First-principles data

| crystal | space group | case | method | remark | result | expt. |
|---|---|---|---|---|---|---|
| WMo3Te4SSe3 | Pm | - | r2SCAN+rVV10 | - | ΔE_f -0.50 eV per atom | - |
| ZrTiSi2 | P21/m | - | r2SCAN meta-GGA | doubtful: it includes the strain energy of another functional's geometry | ΔE_f -0.86 eV per atom | - |
| Zn2AlCr3S8 | R-3m | - | DFT (PBE) | - | computed bandgap energy 0.42 eV | - |
| WMoN2 | P6_3/mmc | neutral nitrogen vacancy (V_N), cell size N_atoms = 32 | DFT (PBEsol) | - | average outward relaxation of the first-neighbor shell around the defect -0.018 Å; largest displacement of a host atom 0.028 Å | - |
| Fe6ZnHgC2 | Fm-3m | - | MACE-MPA-0 (machine-learned potential) | - | ΔE_f 0.12 eV per atom | - |
| SrCaW2O8 | I-4 | - | DFT (PBE) | - | computed widest gap in the density of states around E_F 4.168 eV; computed E_LUMO − E_HOMO 4.168 eV | - |
| BiSbBr6 | C2 | - | r2SCAN+D3(BJ) | doubtful: it includes the strain energy of another functional's geometry | ΔE_f -0.95 eV per atom | - |
| Cd3Mg2ZnTe6 | P31m | - | DFT (PBEsol) | - | harmonic mean of the directional hole effective masses 0.273 m₀; Voigt–Reuss–Hill shear modulus 13.77 GPa; Young's modulus (Voigt–Reuss–Hill average) 37.11 GPa; largest normal-mode wavenumber at the simulation cell's Brillouin-zone center 238.3 cm-1; energy relative to the composition-weighted average of CdZnTe2 and CdMgTe2 in their P3m1 forms -0.962 meV per atom; Poisson's ratio (Hill) 0.347 | - |
| TaRhTe4 | Pmn2_1 | 2D form, 1-layer slab | PBE+D3(BJ) | - | mean NN distance 2.695 Å; vertical height h between the lowest and highest atoms 4.024 Å; lattice parameter a 3.723 Å; length of lattice vector b 12.47 Å | - |
| rutile SnO2 | - | neutral tin vacancy (V_Sn), oxygen-rich, 24 atoms/cell | SevenNet-0 (machine-learned potential) | - | defect formation enthalpy ΔH_f 6.57 eV | - |
| NiAs-type AlAs | P6_3/mmc | - | DFT (PBE) | doubtful | N(E) within ~0.4 eV of E_F 0.216 states/eV per atom | - |
| LaPd2Sb2 | P4/nmm | - | DFT (PBEsol) | - | ΔE_f -0.91 eV per atom | - |
| Sn3SSe5 | Cm | - | r2SCAN+D3(BJ) | - | lattice parameter a 14.01 Å; length of lattice vector b 3.802 Å; unit-cell parameter c 9.035 Å; volumetric mass density 5.605 g/cc; mean NN distance 2.665 Å; ∠(a, c) of the conventional cell 105.3 deg | - |
| CaCl2 | Fm-3m | - | PET-MAD-S 1.6 (machine-learned potential) | - | volume 25.1 Å³ per atom | CaCl2 (Pnnm): volume = 28.09 Å³/atom (diffraction) |
| C15 ZrMo2 | Fd-3m | neutral antisite molybdenum on the zirconium sublattice (Mo_Zr), cell size N_atoms = 24 | DFT (PBE) | - | N(E) within ~0.4 eV of E_F 0.719 states/eV per atom | - |
| Cd8Se3STe4 | P3m1 | - | DFT (PBEsol) | doubtful: the gap is so narrow that the bands may be inverted | conduction-band effective mass 0.05 m₀ | - |